Calculated properties

PW91 predicts that the (100) surface of potassium aluminum fluoride KAlF4 [I-4m2] (7.3 Å thick layer) (remark: doubtful: it includes the strain energy of another functional's geometry) has a surface energy of 0.23 J/m².
DFT-PBEsol predicts that an Al-for-Cd substitution (AlCd) (site 2 of 2) in cadmium mercury selenide CdHgSe2 [P3m1] (1 in every 8 substituted) has a lattice constant a of 4.317 Å, a lattice constant c of 14.14 Å, a mean distance from the doped site to its 4 nearest neighbours of 2.455 Å and a change in volume per atom of -0.306 %.
PW91 predicts that the (11-20) surface of intermetallic RuRh [R-3m] (5.3 Å thick layer) (remark: doubtful: it includes the strain energy of another functional's geometry) has a surface energy of 2.61 J/m².
Measurements on undoped AlN (P63mc) find a band gap of 6.1 eV. DFT-r2SCAN predicts that a neutral O interstitial defect (O_{i}) in aluminum nitride AlN (36-atom host supercell) has a computed widest gap near the Fermi level of 4.662 eV and a computed gap between filled and empty levels of 4.662 eV.
DFT-PBE predicts that a (110) film of HfCoSi (about 8 Å thick (on the ordered crystal's own axes)) has a density of states within about 0.2 eV of the Fermi level of 0.766 states/eV per atom and a largest spin moment on one atom of 0.000 μB.
DFT-PBE predicts that a Co-for-Si substitution (CoSi) (next to 2 Ge and 2 Si) in Si2CGe [Pmm2] (1 in every 16 substituted) has a substitution energy of -2.70 eV.
Experiment gives SnO2 (P42/mnm) an ionisation energy of 8.6 eV. DFT-HSE06 predicts that the (010) surface of alpha-PbO2-type SnO2 (11.7 Å thick layer) has an ionization potential of 8.49 eV.
Experimentally, Sn (I41/amd) has a mean surface energy of 0.685 J/m² (in Sn vapour, wire stretching). DFT-r2SCAN gives the (001) surface of face-centered cubic Sn (9.5 Å thick layer) a surface energy of 0.28 J/m².
DFT-PBEsol predicts that a neutral vanadium interstitial in lutetium silver vanadium oxide LuAgV4O12 [P-1] (36-atom host supercell) has a largest shift of a host atom of 1.716 Å.
optB88-vdW predicts that a sheet of InGaSeTe [R3m] (number of layers: 1) (remark: doubtful) has an electron affinity of 4.70 eV.
In experiments on W (Im-3m), the plasma energy is 6.41 eV (Drude fit by eye to infrared optical constants). In experiments on W (Im-3m), the product of resistivity and mean free path is 10.1 10⁻¹⁶ Ω m² (film, by Fuchs' model, Fuchs-Sondheimer fit of resistivity against thickness). DFT-PBEsol predicts that W has a density of states within about 0.4 eV of the Fermi level of 0.482 states/eV per atom, a Drude plasma energy (mean over directions) of 7.765 eV and a resistivity times mean free path, ρλ (mean over directions) of 7.952 10⁻¹⁶ Ω m².
EAM (force field) predicts that the (100) surface of intermetallic Co2Pt3Ni [C2/m] (19.6 Å thick layer) has a surface energy of 2.32 J/m².
HSE06+D3(BJ) gives a Sb-for-Te substitution (SbTe) (next to 3 Cd and 1 Mg) in cadmium magnesium telluride CdMgTe2 [P3m1] ((0001)-oriented, in-plane biaxial strain of +1.6%, 1 of 18 sites doped) a computed widest gap near the Fermi level of 1.542 eV, a computed gap between filled and empty levels of 0.204 eV, a net spin moment of the cell of 1 μB and a largest spin moment on one atom of 0.208 μB.
DFT-PBE predicts that Ti substituting for Sc in La3ScGe3 [P-6m2] (1 in 4) has a substitution energy of 0.74 eV.
DFT-PBE predicts that Cd substituting for Al in CuZn2AlSe4 [I-42m] (1 in 4) (remark: doubtful) has a net spin moment of the cell of 0.349 μB and a largest spin moment on one atom of 0.062 μB.
DFT-r2SCAN gives a neutral C monovacancy (VC) (site 5 of 5) in zirconium tungsten titanium carbide Zr3WTiC5 [R3m] (30-atom host supercell) (remark: doubtful: the cells may differ in a second way, such as a distortion that only some of them made, so their differences needn't come from the stated change) a density of states within about 0.4 eV of the Fermi level of 0.185 states/eV per atom.